First-principles data

DFT-LDA predicts that MnZn (Pm-3m) (keeping the AgZn lattice) has a magnetic moment per atom of 1.7 μB per atom.
DFT (PBE) gives Mo6MnSe8 (R-3) a magnetic moment per atom of 0.3 μB per atom.
DFT (PBE) gives MnRh<sub>6</sub>Co (P-6m2) (-1.2% strain applied along the [1-100] axis) a magnetic moment per atom of 0.0 μB per atom.
rev-vdW-DF2 gives CrPtS<sub>4</sub> (P2/m) (-1.5% strain applied along the [001] axis) a magnetic moment per atom of 0.4 μB per atom.
DFT-LDA predicts that WVO4 (Cmmm) (+2.4% uniaxial strain along [100]) has a magnetic moment per atom of 0.2 μB per atom.
DFT (r2SCAN) predicts that Mn<sub>2</sub>Fe<sub>3</sub>Co<sub>3</sub> (Pmm2) (+1.2% strain applied along the [100] axis) has a magnetic moment per atom of 2.4 μB per atom.
DFT (PBE) gives Ba<sub>7</sub>V<sub>2</sub>Al<sub>11</sub> (P-3m1) a magnetic moment per atom of 0.0 μB per atom.
DFT (PBE) gives high-temperature hexagonal CsCuCl<sub>3</sub> (pressurized to 3 GPa) a magnetic moment per atom of 0.2 μB per atom.
PW91 gives Heusler MnPd2Sb (Fm-3m) a magnetic moment per atom of 1.1 μB per atom. Experimentally, MnPd2Sb (Fm-3m) has a saturation moment per atom of 1.1 μB (powder).
DFT (r2SCAN) gives Li<sub>3</sub>SbNi<sub>2</sub>O<sub>6</sub> (C2/m) a magnetic moment per atom of 0.3 μB per atom.
DFT-LDA gives α-MnS (Fm-3m) (remark: not the ground state) a magnetic moment per atom of 1.7 μB per atom.
DFT (r2SCAN) predicts that Rb<sub>2</sub>LiCo<sub>3</sub>F<sub>12</sub> (C2/m) has a magnetic moment per atom of 0.2 μB per atom.
DFT (PBEsol) predicts that zinc blende FeO (F-43m) (keeping the ZnO lattice) has a magnetic moment per atom of 2.0 μB per atom.
DFT (PBE) gives cubic Fe<sub>3</sub>O<sub>4</sub> (+1.2% strain applied along the [111] axis) (remark: not the ground state) a magnetic moment per atom of 1.9 μB per atom. Measurements on unstrained Fe3O4 (inverse spinel, Fd-3m) find a saturation moment per atom of 0.581 μB (extrapolated to 0 K from magnetization above 120 K).
DFT (PBEsol) gives CrNbO<sub>4</sub> (I-4m2) ((001) plane strained biaxially by +2%) a magnetic moment per atom of 0.5 μB per atom.
DFT (r2SCAN) gives Fe5Co4Pd (P4/mmm) a magnetic moment per atom of 2.3 μB per atom.